Simulation summary

crystal & symmetry & system & theory & bulk elastic modulus [GPa] & expt. \\
\hline
KRe2ON3 & Pm & no spin & r2SCAN+rVV10 & 135 & - \\
AuVS2 & R3m & - & r2SCAN & 76 & - \\
EuSiN₂ & P2₁/c, monoclinic & - & r2SCAN & 112 & - \\
GdPdPb & #189 & - & r2SCAN & 90 & - \\
ScWIr$_2$B$_2$ & #189 & - & r2SCAN & 284 & - \\
PbCu$_2$O$_2$ & #15 & - & r2SCAN+rVV10 & 64 & - \\
Cr$_2$ReO$_6$ & #162 & - & r2SCAN & 260 & - \\
BaTiO$_3$ (barium metatitanate) & #76 & - & r2SCAN & 115 & BaTiO3 (tetragonal perovskite, P4mm): bulk modulus 124.6 GPa (290 K, high-pressure neutron powder diffraction) \\
RbLaO$_2$ & #166 & - & r2SCAN & 71 & - \\
NaBF$_4$ (sodium borofluoride) & #152 & - & PBE & 12 & - \\
TlSbS2 & P-1 & - & r2SCAN+rVV10 & 24 & - \\
LaAu & #62 & - & r2SCAN & 72 & - \\
Cs2BaCl4 & I-42d & - & r2SCAN+rVV10 & 25 & - \\
CsTaO$_2$F$_2$ & #189 & - & r2SCAN+rVV10 & 50 & - \\
Gd$_2$Rh$_6$B & #123 & - & r2SCAN & 181 & - \\
LaTaO$_4$ (lanthanum orthotantalate) & #141 & - & r2SCAN & 118 & - \\
SrCaRh$_4$As$_4$ & #123 & no spin & r2SCAN & 79 & - \\
Hf$_2$NiCu & #11 & no spin & PBE & 137 & - \\
TaCoSi & Pnma & - & PBE & 234 & - \\
rock-salt rubidium bromide & - & - & r2SCAN+rVV10 & 16 & bulk modulus 13 GPa (NaCl structure, 298 K, adiabatic) \\
Na$_2$CuBe$_3$P$_3$ & #63 & - & r2SCAN+rVV10 & 53 & - \\
RbBaCuO2 & Cmcm & no spin & r2SCAN & 52 & - \\
MgNb2B5 & Cmcm & - & PBE & 231 & - \\
Na$_3$Os$_2$O$_7$ & #139 & - & r2SCAN & 138 & - \\